Computed values

We ran r2SCAN on SrMn2S4 (#43) and found that its antiferromagnetic transition temperature is 88 K and its minimum magnon velocity v_min is 5.6 km/s. We ran r2SCAN on La3ScIn2 (#65) and found that its antiferromagnetic transition temperature is 35 K, its magnetic transition temperature from mean-field theory (MFT) is 42 K, its paramagnetic Curie–Weiss temperature is 2.0 K and its energy span of the magnon dispersion is 34 meV. We ran r2SCAN+U on CaIrO3-type sodium nickel trifluoride and found that its antiferromagnetic transition temperature is 15 K. Measurements on NaNiF3 (Cmcm) find a Néel temperature of 22 K. We ran r2SCAN on Ag2Cr2SiS6 (#12) and found that its antiferromagnetic transition temperature is 60 K, its magnetic transition temperature from mean-field theory (MFT) is 171 K, its energy span of the magnon dispersion is 32 meV, its max. magnon speed is 13 km/s and its minimum magnon velocity v_min is 3.6 km/s. We ran r2SCAN on CuPdO2 (#53) and found that its antiferromagnetic transition temperature is 101 K, its magnetic transition temperature from mean-field theory (MFT) is 136 K, its paramagnetic Curie–Weiss temperature is -121 K, its energy span of the magnon dispersion is 89 meV and its max. magnon speed is 34 km/s. When V2RhAu (#123) is calculated with r2SCAN (remark: The state that began with all its spins parallel has lost its moments, and lies 62 meV per spin above this order in r2SCAN, which is far less than parallel spins do in the model. So its spins don't follow the model, and none of these values can be relied on), the antiferromagnetic transition temperature is 322 K, the max. magnon speed is 85 km/s and the minimum magnon velocity v_min is 57 km/s. We ran r2SCAN on CaCuIrO5 (#2) and found that its antiferromagnetic transition temperature is 121 K, its magnetic transition temperature from mean-field theory (MFT) is 237 K, its paramagnetic Curie–Weiss temperature is -83 K, its energy span of the magnon dispersion is 181 meV, its max. magnon speed is 36 km/s and its minimum magnon velocity v_min is 10 km/s. When NiCu (#194) is calculated with r2SCAN, the antiferromagnetic transition temperature is 153 K, the max. magnon speed is 33 km/s and the minimum magnon velocity v_min is 8.2 km/s. We ran r2SCAN on SrIr2O6 (P-31m) and found that its antiferromagnetic transition temperature is 145 K, its magnetic transition temperature from mean-field theory (MFT) is 394 K and its paramagnetic Curie–Weiss temperature is 78 K. When Tl3Fe2S4 (Pnma) is calculated with r2SCAN, the antiferromagnetic transition temperature is 137 K and the energy span of the magnon dispersion is 125 meV. In experiments on Tl3Fe2S4 (Pnma), the Néel temperature is 90 K (orthorhombic, Moessbauer spectroscopy). We ran r2SCAN+U on Rb3Co2F7 (#139) and found that its antiferromagnetic transition temperature is 75 K, its magnetic transition temperature from mean-field theory (MFT) is 140 K, its paramagnetic Curie–Weiss temperature is -144 K, its energy span of the magnon dispersion is 24 meV and its max. magnon speed is 9.8 km/s. We ran r2SCAN+U on Mn2PaF11 (#15) and found that its antiferromagnetic transition temperature is 1.1 K. When Nb4MnRu3 (#123) is calculated with r2SCAN, the antiferromagnetic transition temperature is 77 K, the magnetic transition temperature from mean-field theory (MFT) is 99 K, the paramagnetic Curie–Weiss temperature is 53 K and the energy span of the magnon dispersion is 78 meV. We ran r2SCAN on Hf2Mn (C2/m) (remark: With all its spins parallel, the crystal lies 21 meV per spin above this order in r2SCAN, which is far less than in the model. So its spins don't follow the model, and none of these values can be relied on) and found that its antiferromagnetic transition temperature is 531 K, its magnetic transition temperature from mean-field theory (MFT) is 734 K, its paramagnetic Curie–Weiss temperature is 254 K, its energy span of the magnon dispersion is 195 meV, its max. magnon speed is 30 km/s and its minimum magnon velocity v_min is 23 km/s. We ran r2SCAN+U on KMnCl3 (Pnma) and found that its antiferromagnetic transition temperature is 2.5 K and its magnetic transition temperature from mean-field theory (MFT) is 12 K. Measurements on it find a Néel temperature of 100 K (roughly). We ran r2SCAN on Sc4CoPdCu2 (R-3m) and found that its antiferromagnetic transition temperature is 167 K, its magnetic transition temperature from mean-field theory (MFT) is 206 K, its paramagnetic Curie–Weiss temperature is 81 K and its energy span of the magnon dispersion is 115 meV. When TiCoIr2 (#123) is calculated with r2SCAN, the antiferromagnetic transition temperature is 380 K. When Hf2TiTe4 (#12) is calculated with r2SCAN, the antiferromagnetic transition temperature is 127 K and the paramagnetic Curie–Weiss temperature is 84 K. We ran r2SCAN on La3Fe2Si4 (#12) and found that its antiferromagnetic transition temperature is 271 K. We ran r2SCAN+U on Ga2CrMoO6 (#15) and found that its antiferromagnetic transition temperature is 16 K. When Tl2HgMnCl6 (C2/m) is calculated with r2SCAN+U+rVV10, the antiferromagnetic transition temperature is 30 K, the magnetic transition temperature from mean-field theory (MFT) is 47 K, the energy span of the magnon dispersion is 7.8 meV, the max. magnon speed is 5.8 km/s and the minimum magnon velocity v_min is 1.5 km/s. When YFeGa5 (#123) is calculated with r2SCAN, the antiferromagnetic transition temperature is 890 K, the magnetic transition temperature from mean-field theory (MFT) is 1070 K, the paramagnetic Curie–Weiss temperature is -501 K, the energy span of the magnon dispersion is 360 meV and the max. magnon speed is 180 km/s. When manganese selenophosphate (MnPSe3) (#12) is calculated with r2SCAN, the antiferromagnetic transition temperature is 89 K, the magnetic transition temperature from mean-field theory (MFT) is 151 K, the paramagnetic Curie–Weiss temperature is -181 K, the energy span of the magnon dispersion is 16 meV, the max. magnon speed is 9.5 km/s and the minimum magnon velocity v_min is 1.0 km/s. In experiments on MnPSe3 (R-3), the Néel temperature is 74 K, the Curie-Weiss temperature is -201 K and the highest magnon energy is 8.5 meV (at 15 K, by inelastic neutron scattering, on a powder). When Ag2NiCr2S6 (C2/m) is calculated with r2SCAN, the antiferromagnetic transition temperature is 127 K.